Simulation summary

With PBEsol, we obtain for TiNbCa2O6 (P4/mmm) a formation energy per atom of -3.05 eV per atom.
Calculations on the (010) surface plane of ordered Ga0.2Al0.8As0.2Sb0.8 (P1) (film thickness 4.3 Å) with r2SCAN yield a surface energy σ of 0.54 J/m2.
With PET-OMat-S (machine-learned potential), we obtain for CuCo2 (P2/m) a polycrystalline shear modulus in the Voigt-Reuss-Hill approximation of 71.74 GPa and a Young's modulus (Voigt–Reuss–Hill average) of 189.6 GPa.
With MACE-MPA-0+D3(BJ) (machine-learned potential), we obtain for Al4Y3LaO12 (Im-3m) (remark: doubtful: the cell and its end members may not have kept one structure) a mixing energy relative to LaAlO3 and YAlO3 in the Pm-3m structure of 2.770 meV atom⁻¹.
Calculations on Pt2SnSSe5 (Cm) with PBE+D3(BJ) yield a formation energy per atom of -0.40 eV per atom.
Calculations on BiZnK (P4/nmm) with MS2 (remark: doubtful: it includes the strain energy of another functional's geometry) yield a formation energy per atom of -0.23 eV per atom.
Calculations on S substituting for As in Sn4As3P (Pm-3m) (1 in 12) with PBE yield a DOS near EF (about ±0.4 eV) of 0.346 states/eV per atom.
Calculations on a neutral V_Ge center in ordered Si0.5Ge0.5 (Pmma) (Ge-rich limit, 32-atom supercell) with rSCAN (remark: doubtful: it includes the strain energy of another functional's geometry) yield an E_f of 3.57 eV.
Calculations on Co4NiCuS8 (F-43m) with MACE-MPA-0 (machine-learned potential) yield an atomic volume of 14.9 Å³ per atom.
With optB88-vdW, we obtain for a F_O center in lithium niobite (LiNbO2) (substituted fraction x = 1/16) (remark: doubtful: it includes the strain energy of another functional's geometry) a substitution energy of 1.88 eV.
With PBEsol, we obtain for a F_O center (site 2 of 6) in Ti2ZrPb3O9 (Pmm2) (substituted fraction x = 1/18) (remark: doubtful: the moment doesn't fit the electron count, so bands are partly filled on this k-mesh) a net magnetic moment of the simulation cell (spin only) of 0.577 μB and a largest atomic spin magnetic moment of 0.135 μB.
Calculations on the (010) surface plane of ordered Sn0.5Ge0.5O2 (Cmmm) (film thickness 6.6 Å) with PBEsol yield a theoretical direct band gap of 1.340 eV.
Calculations on a neutral V_Sb center (6-fold site) in a sheet of Sb2Se3 (antimony selenide) (Se-rich limit, 30-atom supercell) with PBE yield an E_f of 1.98 eV.
Calculations on the (010) surface plane of MnP-type chromium phosphide (Pnma) (film thickness 6.0 Å) with PBE (remark: doubtful) yield a DOS near EF (about ±0.2 eV) of 1.003 states/eV per atom.
With LDA, we obtain for a sheet of GaS (R3m) (1 layer) a theoretical Eg of 2.44 eV. Experiment gives GaS (3-layer polytype, R3m) a band gap of 2.53 eV (nanostructure, optical).
With PBEsol, we obtain for the (11-20) surface plane of TaTiCN (R3m) (film thickness 7.7 Å) a surface energy σ of 3.32 J/m2.